FePtPd₆ (space group #123) | LAK | mean density of states in a window of roughly ±0.2 eV centred on E_F: 0.780 states/eV per atom | spin polarisation in the vicinity of the Fermi level: -60.20 % | largest local magnetic moment (spin contribution): 3.529 μB
Ti₂PN (space group #123), P = 6 GPa | LDA | mean density of states in a window of roughly ±0.2 eV centred on E_F: 0.550 states/eV per atom | average v_F: 5.299 10⁵ m/s
stannite-type Cu₂FeGeS₄ | PBE | mean density of states in a window of roughly ±0.2 eV centred on E_F: 0.270 states/eV per atom | spin polarisation in the vicinity of the Fermi level: -39.72 % | largest local magnetic moment (spin contribution): 2.888 μB; vs measured: ordered moment = 3.5 μB (for Fe, 4.2 K, powder neutron diffraction)
PtCuAl (space group #107), P = 9 GPa | PBEsol | mean density of states in a window of roughly ±0.2 eV centred on E_F: 0.353 states/eV per atom | average v_F: 8.169 10⁵ m/s
RbCuCrN₂ (space group #115) | r2SCAN | mean density of states in a window of roughly ±0.2 eV centred on E_F: 0.297 states/eV per atom | spin polarisation in the vicinity of the Fermi level: 100 % | largest local magnetic moment (spin contribution): 2.407 μB
WMoN (space group #119) | rSCAN | mean density of states in a window of roughly ±0.2 eV centred on E_F: 0.596 states/eV per atom
NiSb (space group #194), constrained to the PdSb lattice | r2SCAN | mean density of states in a window of roughly ±0.2 eV centred on E_F: 0.604 states/eV per atom | average v_F: 5.782 10⁵ m/s | largest local magnetic moment (spin contribution): 0.000 μB
SnReS₃Se (space group #156) | r2SCAN | mean density of states in a window of roughly ±0.2 eV centred on E_F: 0.414 states/eV per atom